1. NbWTeS$_{3}$, isolated sheet: WC (remark: doubtful: it includes the strain energy of another functional's geometry) E$_{mix}$ (reference: NbWS$_{4}$ and NbWTe$_{4}$ sheets of the same type) 13.64 meV/atom
2. Ge$_{2}$BiSbTe$_{5}$ in Cm: PBE ΔH$_{f}$ -0.09 eV/atom
3. rock-salt ScBi in Fm-3m, (110) surface, 12.6 Å film: PBEsol average nearest-neighbour interatomic distance 2.932 angstrom, slab thickness between the outermost nuclei 11.01 angstrom, shortest interatomic contact 2.853 angstrom
4. rock-salt silver chloride: PBE calculated direct gap E$_{g}$,dir 2.997 eV [measured: smallest direct gap 5.1 eV (roughly, at an unstated temperature, from the absorption edge)]
5. Ca$_{3}$CdF$_{8}$ in Pm-3m: PBE static k value 9.1
6. ordered ZnS$_{0.5}$Se$_{0.5}$ in P6$_{3}$mc: r2SCAN (remark: doubtful: it includes the strain energy of another functional's geometry) ΔH$_{f}$ -0.90 eV/atom
7. PbSiC$_{2}$ (11-20) surface in P3m1, thickness t = 6.8 Å: HSE06 (remark: doubtful: the step to a band edge, which was taken from another method's bands, may not hold here) conduction band minimum below the vacuum level 4.48 eV
8. YInO3 in R32, neutral Y vacancy, 30-atom cell, from the pure elements: PBEsol defect formation enthalpy ΔH$_{f}$ 13.50 eV
9. Pb$_{3}$HfZrTiO$_{9}$ in P3m1: PBEsol V/N 13.6 A^3/atom
10. ZrTa$_{2}$C$_{3}$ in P-3m1, Mn$_{Zr}$ center, 1/4 substitution: PBEsol unit cell dimension a 3.160 angstrom, c-axis lattice parameter 7.789 angstrom, average of the 6 shortest interatomic distances from the doping site 2.220 angstrom, relative variation of the volume per atom -2.258 %
11. cubic Ag2O in Pn-3m: optB88-vdW ΔH$_{f}$ -0.20 eV/atom [measured: formation enthalpy -31.05 kJ/mol (298.15 K)]
12. ordered Sc$_{0.75}$Ga$_{0.25}$N in Pm, Sb$_{N}$ center (next to 5 Sc), 1/16 substitution: PBE calculated max. energy gap near E$_{F}$ 1.485 eV, calculated energy separation between the highest filled and lowest empty states 1.485 eV